{"formula": "potassium copper trichloride", "sg": "Pnma", "xc": "r²SCAN", "net magnetization [μ_B/atom]": 0.00}
{"formula": "SrFe2O4", "sg": "Cm", "xc": "r²SCAN", "largest atomic magnetic moment [Bohr magnetons]": 3.46, "μ_0M_s [T]": 0.00, "lowest energy among non-FM spin configurations, referenced to FM [meV per magnetic atom]": -454}
{"formula": "Ba2SrWO6", "sg": "C2/m", "xc": "r2SCAN+rVV10", "heat of formation [eV per atom]": -3.06}
{"formula": "IO3", "sg": "P-1", "xc": "r2SCAN+rVV10", "heat of formation [eV per atom]": -0.15}
{"formula": "Tl2PtI6", "sg": "P2_1/c", "xc": "r2SCAN+rVV10", "net magnetization [μ_B/atom]": 0.00}
{"formula": "PtS2Br6", "sg": "P-1", "xc": "r2SCAN+rVV10", "heat of formation [eV per atom]": -0.15}
{"formula": "lithium metaborate", "sg": "P4_12_12", "xc": "r²SCAN", "mass per unit volume [g cm⁻³]": 2.85, "energy relative to competing phases [meV per atom]": 18, "experiment": "LiBO2 (P21/c): density 2.18 g/cm³"}
{"formula": "CoFe4GaO8", "sg": "P2/m", "xc": "r2SCAN+U", "volume per atom [Å3/atom]": 10.7}
{"formula": "GdPtSi", "sg": "P-6m2", "xc": "r²SCAN", "heat of formation [eV per atom]": -1.19}
{"formula": "K4(CO3)(O2)", "sg": "P-1", "xc": "r²SCAN", "volume per atom [Å3/atom]": 18.4}
{"formula": "Y3NiAl3Si2", "sg": "P-62m", "xc": "r²SCAN", "net magnetization [μ_B/atom]": 0.00}
{"formula": "SrPtAs", "sg": "P6_3/mmc", "xc": "r2SCAN+rVV10", "mass per unit volume [g cm⁻³]": 8.49, "energy relative to competing phases [meV per atom]": 18, "cohesive energy of the solid [eV per atom]": 4.84, "density of states at the Fermi energy [per eV per atom]": 0.64}
{"formula": "perovskite CaTcO3", "xc": "PBE", "heat of formation [eV per atom]": -2.12}
{"formula": "Ba2CoNbO6", "sg": "P4/mbm", "xc": "r2SCAN+U", "volume per atom [Å3/atom]": 13.5}
{"formula": "Cs2TiS4", "sg": "C2/c", "xc": "HSE06", "calculated lowest direct bandgap [eV]": 2.30}
{"formula": "Co3InGe2", "sg": "P6/mmm", "xc": "r²SCAN", "net magnetization [μ_B/atom]": 0.00}
{"formula": "Ti3Pd5", "sg": "P4/mmm", "xc": "r²SCAN", "compression modulus [GPa]": 177}
{"formula": "LuSc(BO3)2", "sg": "R-3", "xc": "r²SCAN", "mass per unit volume [g cm⁻³]": 5.28, "energy relative to competing phases [meV per atom]": 4, "cohesive energy of the solid [eV per atom]": 7.08}
{"formula": "BaLu2ZnO5", "sg": "Imm2", "xc": "r2SCANh", "net magnetization [μ_B/atom]": 0.00}
{"formula": "K2NiP2", "sg": "Cmcm", "xc": "r²SCAN", "calculated lowest direct bandgap [eV]": 0.77}
{"formula": "Na3MnF6", "sg": "P-1", "xc": "r2SCAN+U", "volume per atom [Å3/atom]": 12.3, "experiment": "Na3MnF6 (P21/c): volume 12.55 Å³/atom (diffraction)"}
{"formula": "Ni2SnSb", "sg": "P-6m2", "xc": "r²SCAN", "shear modulus of elasticity [GPa]": 60, "elastic modulus (E) [GPa]": 155}
{"formula": "SnSbAs2", "sg": "R-3m", "xc": "r²SCAN", "compression modulus [GPa]": 72}
{"formula": "Y2PI", "sg": "P6_3/mmc", "case": "spin-paired calculation", "xc": "r²SCAN", "shear modulus of elasticity [GPa]": 35, "elastic modulus (E) [GPa]": 86}
{"formula": "Na2Sn2Sb", "sg": "P-1", "xc": "r²SCAN", "mass per unit volume [g cm⁻³]": 4.11, "cohesive energy of the solid [eV per atom]": 2.40, "density of states at the Fermi energy [per eV per atom]": 0.11}
{"formula": "HfTaTeI7", "sg": "P2", "xc": "r2SCAN+D4", "volume per atom [Å3/atom]": 39.0}
{"formula": "manganese tungstate", "sg": "P2/c", "xc": "HSE06", "volume per atom [Å3/atom]": 11.6, "experiment": "volume 11.58 Å³/atom (diffraction)"}
{"formula": "Na4Fe2SiAs4", "sg": "I-42m", "xc": "r²SCAN", "heat of formation [eV per atom]": -0.31}
{"formula": "KAgPtBr6", "sg": "R3", "xc": "r2SCAN+rVV10", "net magnetization [μ_B/atom]": 0.00}
{"formula": "CaLu2O2F4", "sg": "P-3m1", "xc": "r²SCAN", "ion-clamped dielectric constant (r²SCAN)": 2.88}
{"formula": "Pb2TeBr2", "sg": "P-3m1", "xc": "r2SCAN+rVV10", "mass per unit volume [g cm⁻³]": 6.71, "cohesive energy of the solid [eV per atom]": 3.13}
{"formula": "Cr3MoSe6", "sg": "R-3", "xc": "r²SCAN", "mass per unit volume [g cm⁻³]": 5.86, "energy relative to competing phases [meV per atom]": 78, "cohesive energy of the solid [eV per atom]": 3.85}